DFT results

[r2SCAN+D3(BJ)] Nb2W2Se5Te3 (P1), P substituting for Te (site 3 of 3), 1 in 6: substitution energy = 0.46 eV
[vdW-DF-cx] HfLaN₃Nb (P2₁/m): computed band gap = 0.00 eV
[DFT-PBEsol] Ni (Fm-3m), Pb substituting for Ni, 1 in 27: lattice constant a = 3.509 Å, mean distance from the doped site to its 12 nearest neighbours = 2.553 Å, change in volume per atom = 3.984 %
[DFT-r2SCAN] Al₃Ga₂Ti (P-4m2): lattice constant a = 3.914 Å, lattice constant c = 6.496 Å, density = 4.475 g/cm³, mean distance to the nearest neighbour = 2.602 Å, mean distance from Ti to its 12 nearest neighbours = 2.779 Å
[MVS] MoSSe (Pnnm), 2D sheet, 3 monolayers: computed band gap = 1.28 eV [expt.: MoSSe (P3m1): band gap = 1.96 eV (film, 1 layer, 13 K, scanning tunnelling spectroscopy)]
[DFT-PBEsol] Sr4RhAg2 (C2/m): formation energy = -0.18 eV per atom
[DFT-r2SCAN] Ge₄N₈SiSn (F-43m), neutral interstitial oxygen atom (Oᵢ), periodic cell with 28 atoms: largest shift of a host atom = 0.473 Å
[DFT-PBEsol] ordered SrS₀.₈Se₀.₂ (C2/m), phosphorus incorporated on the sulfur sublattice (P_S) (site 2 of 2), substituted fraction x = 1/12: net spin moment of the cell = 1 μB
[r2SCAN+D3(BJ)] Hf₄S₅Se₅Zr (Cm): volume = 23.8 Å³ per atom
[DFT-r2SCAN] Cd3Zn4O7 (R3m): lattice constant a = 3.337 Å, lattice constant c = 59.05 Å
[DFT-PBEsol] La₄N₂SSe₂(010) slab (C2/m), slab thickness = 6.0 Å: work function = 3.21 eV
[DFT-HSE06] NaCuBrI (P3m1), (11-20) surface, 4.3 Å film: computed band gap = 3.75 eV
[DFT-PBEsol] Cu3BiS4 (P-43m): volume = 19.9 Å³ per atom
[r2SCAN+D3(BJ)] Ti2STe3 (Pm): lattice constant a = 6.371 Å, lattice constant b = 3.669 Å, lattice constant c = 6.549 Å, density = 5.539 g/cm³, mean distance to the nearest neighbour = 2.585 Å, β of the conventional cell = 90.88 °
[DFT-HSE06] tetragonal indium(III) sulfide, germanium incorporated on the indium sublattice (Ge_In) (site 1 of 3), substituted fraction x = 1/16: computed widest gap near the Fermi level = 1.125 eV, computed gap between filled and empty levels = 0.000 eV [expt.: undoped In2S3 (I41/amd): band gap = 2.1 eV]
[r2SCAN+rVV10] BrCoTe (Pmmn), neutral tellurium on the cobalt site (Te_Co), relative to the pure elements, supercell of 24 atoms (remark: doubtful): formation energy = 1.38 eV
[DFT (LDA)] SrZnO₂ (strontium zinc oxide) (Pnma), (100)-oriented surface, slab thickness = 8.7 Å: ionization potential = 4.87 eV
[DFT-r2SCAN] Ta5Ti3C8 (R3m): density of states within about 0.4 eV of the Fermi level = 0.277 states/eV per atom
[r2SCAN+rVV10] scheelite-type yttrium orthovanadate: computed widest gap near the Fermi level = 3.171 eV, computed gap between filled and empty levels = 3.171 eV [expt.: YVO4 (zircon, I41/amd): band gap = 3.8 eV (single crystal, optical absorption and reflectance)]
[DFT-r2SCAN] Li₂SnF₆ (lithium hexafluorostannate) (P4₂/mnm), neutral interstitial hydrogen atom (Hᵢ), periodic cell with 36 atoms: largest shift of a host atom = 0.722 Å
[DFT-PBEsol] HfInPd (P31m): density of states within about 0.4 eV of the Fermi level = 0.498 states/eV per atom
[DFT-HSE06] Mo₂RuV₃(110) slab (P4/mmm), slab thickness = 4.3 Å: computed band gap = 0.00 eV
[TM] La₂PtSi₂ (C2/m): density of states within about 0.2 eV of the Fermi level = 0.563 states/eV per atom
[r2SCAN+SOC] PbSe₂ (lead diselenide) (I4/mcm), bismuth incorporated on the selenium sublattice (Bi_Se), substituted fraction x = 1/16: substitution energy = 0.89 eV
[DFT (LDA)] Se₆TaTiZr, tin incorporated on the titanium sublattice (Sn_Ti) in a sheet, substituted fraction x = 1/4: computed gap between filled and empty levels = 0.000 eV
[DFT-r2SCAN] AgHf₅Sn₃ (P6₃/mcm), yttrium incorporated on the hafnium sublattice (Y_Hf) (7-fold site), substituted fraction x = 1/20: substitution energy = -0.53 eV
[MACE-MPA-0 (machine-learned potential)] Hf2Ge (I4/mcm), Bi substituting for Hf, 1 in 16: substitution energy = 2.30 eV
[DFT-HSE06] Al₂Cu₃Ti₅ (P3m1), neutral aluminum on the titanium site (Al_Ti) (site 2 of 5), relative to the pure elements, supercell of 40 atoms (remark: doubtful: it includes the strain energy of another functional's geometry): formation energy = -1.24 eV
[DFT-r2SCAN] AlAsGa₂N₂(100) slab (Imm2), slab thickness = 3.4 Å: ionization potential = 4.03 eV
[DFT (LDA)] Ge3S2I2 (C2/m), sheet, 2 layers: ionization potential = 5.34 eV
[DFT (LDA)] HgNa₂Se₂(110) slab (I4/mmm), slab thickness = 9.0 Å: electron affinity = 4.03 eV
[AM05] In₂N₃Sc(11-20) slab (P3m1), slab thickness = 7.0 Å: ionization potential = 4.39 eV